DFT results

Crystal & Symmetry & experiment & Theory & Result \\
\hline
LaTa3O9 & P21/m & - & DFT-HSE06 & theoretical least direct gap 5.30 eV; density 7.12 g/cm³; energy above competing phases 152 meV/atom \\
orthorhombic calcium metatantalate & - & - & DFT-HSE06 & theoretical least direct gap 5.11 eV; density 7.38 g/cm³; energy above competing phases -25 meV/atom \\
Ba$_{3}$Y$_{4}$O$_{9}$ & R32, No. 155 & Ba3Y4O9 (R3): band gap 5.59 eV (powder, diffuse reflectance) & DFT-HSE06 & theoretical least direct gap 4.82 eV \\
Ca$_{4}$CoO$_{6}$ & R$\bar{3}$c, No. 167 & - & DFT-HSE06 & theoretical least direct gap 2.93 eV \\
AgIn2AsTe2 & I-4m2 & - & DFT-HSE06 & theoretical least direct gap 0.52 eV \\
Bi3In5S12 & P-1 & - & DFT-HSE06 & theoretical least direct gap 2.18 eV; theoretical band gap with spin-orbit coupling 1.97 eV; density 5.63 g/cm³; energy above competing phases 16 meV/atom \\
Ba$_{4}$HfO$_{6}$ & R$\bar{3}$c, No. 167 & - & DFT-HSE06 & theoretical least direct gap 4.51 eV \\
Zn5SeS4 & I-4m2 & - & DFT-HSE06 & theoretical least direct gap 3.11 eV; theoretical band gap with spin-orbit coupling 3.03 eV \\